First-principles data

r2SCAN run on NbNa₂Si₄O₁₁ in #87 finished: calculated band gap = 0.53 eV
r2SCAN+rVV10 run on Mg3SiO in P4/mbm finished: calculated band gap = 0.00 eV
HSE06+D3 run on Mo₂Al₃Bi₃Se₁₃ in #149, spin-paired calculation finished: calculated band gap = 1.07 eV
r2SCAN run on Zr3ReN6 in Cmc21 finished: calculated band gap = 0.00 eV
HSE06 run on Y₂Te₃ in #70 finished: calculated band gap = 1.29 eV
DD-r2SCANH with spin-orbit coupling run on CdMgGe₂AsP₃ in #1 finished: calculated band gap = 2.05 eV
DD-RSH-CAM with spin-orbit coupling run on ZnBe2O3 in Cmc21 finished: calculated band gap = 7.61 eV
r2SCAN run on Mo₂BaO₅ in #10 finished: calculated band gap = 0.00 eV
G0W0 with spin-orbit coupling run on Ga₂ZnSe₂S₂ in #111 finished: calculated band gap = 2.84 eV
r2SCAN run on Pd₅YLaSi₂ in #123 finished: calculated band gap = 0.00 eV
HSE06 run on IrCoP₄ in #4 finished: calculated band gap = 1.12 eV
HSE06 run on Pt₄Zn₅Mg₃O₁₆ in #10 finished: calculated band gap = 2.69 eV
HSE06 run on Bi6Te2S in P-3m1 finished: calculated band gap = 0.00 eV
r2SCANh run on Mo₃Fe₂O₁₂ in #60 finished: calculated band gap = 3.47 eV
HSE06 run on α-VAg₃O₄ finished: calculated band gap = 1.98 eV
HSE06 run on HgSO₄ in #31 finished: calculated band gap = 3.22 eV; vs measured: band gap = 4.13 eV (298 K, UV-Vis-NIR transmittance)
HSEsol run on Hf3Pt3Sb4 in I-43d finished: calculated band gap = 1.18 eV
r2SCAN run on Zr₈YN₉ in #139 finished: calculated band gap = 0.00 eV
r2SCAN+rVV10 run on Be₆Mg₂Te₃Se₅ in #1 finished: calculated band gap = 3.08 eV
r2SCANh run on HfRaN₂ in #33 finished: calculated band gap = 2.61 eV
r2SCAN run on AlGe3V8O16 in P-4m2 finished: calculated band gap = 0.00 eV
r2SCAN run on Ga₂Mo₆Ta₆Mg₄C₉ in #12 finished: calculated band gap = 0.00 eV
HSE06 with spin-orbit coupling run on Hf₃Ni₂S₆ in #157 finished: calculated band gap = 0.85 eV
HSE06+D3 run on RbGeBr₃ in #161 finished: calculated band gap = 1.54 eV; vs measured: RbGeBr3 (perovskite): band gap = 2.74 eV
HSE06 run on BeZnHgTe₃ in #31 finished: calculated band gap = 1.58 eV
DD-r2SCANH with spin-orbit coupling run on MgZn3O4 in P63mc finished: calculated band gap = 4.35 eV; vs measured: Mg0.25Zn0.75O (alloy, wurtzite, P63mc): band gap = 3.8 eV (film, 300 K, optical absorption)
GW (G₀W₀@r2SCAN) run on Al₂BeO₄ in #62, start: r²SCAN finished: calculated band gap = 10.03 eV; vs measured: band gap = 9.0 eV (chrysoberyl, single crystal)
r2SCAN run on Co₃Mn₂TaSb₃ in #44 finished: calculated band gap = 0.00 eV
r2SCAN+D4 run on Y2Cu2O3HSeS in R-3m finished: calculated band gap = 0.00 eV
HSE06 run on BiMg2VO6 in Cmcm finished: calculated band gap = 4.68 eV
HSE06 run on BeWH₄CO₄ in #216 finished: calculated band gap = 6.31 eV
HSEsol run on SnMg₂₆Se₂₇ in #225 finished: calculated band gap = 2.16 eV